Q: What does r²SCAN+rVV10 give for manganese on the copper site in CsCu₃O₂ in P3̄m1 (1 in 18)?
A: The net spin magnetisation per cell is 4 Bohr magnetons and the highest spin moment of any atom is 3.517 Bohr magnetons.

Q: What does HSE06 give for BeZn3S4 in I-42m?
A: The a is 5.285 Å, the c-axis lattice parameter is 10.53 Å, the ρ_calc is 3.766 g/cc, the nearest-neighbor distance averaged over all atoms is 2.208 Å and the shortest interatomic distance d_min is 2.126 Å.

Task: estimate the PBEsol result for Br₂Cl₄Cs₂Te in I4/mmm.
Answer: direction-averaged hole mass m_h (harmonic mean) 1.460 m0, VRH shear modulus G 6.17 GPa, polycrystalline Young's modulus (Hill) 15.57 GPa, single-crystal elastic constant C11 19.77 GPa and single-crystal elastic constant C12 5.43 GPa

Q: What does r2SCAN give for a neutral oxygen monovacancy (next to 2 Hf and 1 Ir) in Hf₂IrO₈W in Cmmm (24-atom cell)?
A: The highest spin moment of any atom is 0.508 Bohr magnetons.

Q: What does HSE06 give for a neutral zinc monovacancy (site 2 of 3) in HgS₃Zn₂ in Pmm2 (48-atom cell)?
A: The calculated largest energy gap near the Fermi level is 1.912 eV and the calculated highest occupied to lowest unoccupied eigenvalue gap is 0.000 eV.

Task: estimate the PBEsol result for β-O₇V₂Zn₂ in C2/m.
Answer: calculated largest energy gap near the Fermi level 1.892 eV and calculated highest occupied to lowest unoccupied eigenvalue gap 1.892 eV

Task: estimate the LDA result for Ni₇Pd in R3̄m (remark: doubtful: it includes the strain energy of another functional's geometry).
Answer: E_form 0.07 eV atom⁻¹

Q: What does WC give for iron on the vanadium site (site 1 of 3) in C₃Ta₂TiV₃ in P3m1 (1 in 12)?
A: The electronic DOS in a window of about ±0.4 eV centered on the Fermi energy is 0.633 states/eV per atom.

Task: estimate the PBEsol result for arsenic on the tellurium site (3-fold site) in Cu₂HfRb₂Te₄ in C2/m (12.5% As) (remark: doubtful).
Answer: electronic DOS in a window of about ±0.4 eV centered on the Fermi energy 0.208 states/eV per atom

Q: What does r²SCAN+D3(BJ)-ATM give for the (110) surface of CSi₄ in I4₁/amd (9.9 Å film)?
A: The γ_surf is 1.41 J/m^2.

Q: What does r2SCAN give for Zn substituting for Cu in Fr2CuF6 in Fm-3m (1 in 4)?
A: The a is 9.139 Å, the average nearest-neighbor distance at the 6-coordinate dopant site is 1.883 Å and the per-atom volume change ΔV/V_0 is 0.505 %.

Task: estimate the MACE-MPA-0 (machine-learned potential) result for a neutral tellurium monovacancy (site 4 of 4) in Cd₄SeTe₄Zn in Cm (30-atom cell, from the pure elements).
Answer: formation energy 2.49 eV

Task: estimate the HSE06 result for BiGaHfPt₂Zr in I4̄.
Answer: calculated band gap 1.21 eV

Q: What does PBEsol give for phosphorus on the oxygen site (2-fold site) in InO₄V-V (12.5% P)?
A: The calculated largest energy gap near the Fermi level is 0.747 eV and the calculated highest occupied to lowest unoccupied eigenvalue gap is 0.025 eV.

Q: What does HISS give for a (110) slab of BaInSr (about 14 Å thick)?
A: The calculated band gap is 0.00 eV.

Q: What does HSE06 give for the (001) surface of ordered PbSe₀.₅Te₀.₅ in P4/nmm (12.6 Å film)?
A: The calculated band gap is 1.09 eV.
Experiment gives bulk PbSe0.5Te0.5 (alloy, Fm-3m) a band gap of 0.3 eV (300 K, optical gap).

Q: What does HSE06 give for the (10-10) surface of Mn2Ga2Si in P-3m1 (10.4 Å film)?
A: The vacuum work function is 4.29 eV.

Q: What does PET-OMAD-S (machine-learned potential) give for a neutral scandium monovacancy in GeMg₂Sc in P4/mmm (32-atom cell, from the pure elements)?
A: The formation energy is 1.61 eV.

Task: estimate the r²SCAN+SOC result for L11 CuPt.
Answer: electronic DOS in a window of about ±0.4 eV centered on the Fermi energy 0.502 states/eV per atom

Task: estimate the optPBE-vdW result for gallium on the tin site (next to 2 Ag, 6 Cu and 4 Ni) in AgCu₄Ni₄Sn₃ in Cm (1 in 9).
Answer: electronic DOS in a window of about ±0.4 eV centered on the Fermi energy 0.524 states/eV per atom

Q: What does SevenNet-l3i5 (machine-learned potential) give for Ta substituting for Mn in MnAl12 in Im-3 (1 in 4)?
A: The substitution energy is -0.02 eV.

Task: estimate the r²SCAN+rVV10 result for tin on the aluminum site (next to 6 Al and 6 Cu) in Al₂Cu₂Ni in R3m (1 in 14) (remark: doubtful).
Answer: substitution energy 1.39 eV

Q: What does HSE06+BSE give for Mg2GaAl3O8 in R3m?
A: The power reflection coefficient at 589 nm is 8.012 % and the 589 nm refractive index is 1.790.

Task: estimate the PET-OMat-S (machine-learned potential) result for Co₄Ni₄Pt in I4/mmm.
Answer: single-crystal elastic constant C44 139.8 GPa, Poisson's ratio (Voigt–Reuss–Hill average) 0.280, polycrystalline longitudinal sound velocity 5.476 km/s, isotropic aggregate V_S 3.026 km/s and θ_D from elastic constants 446.0 K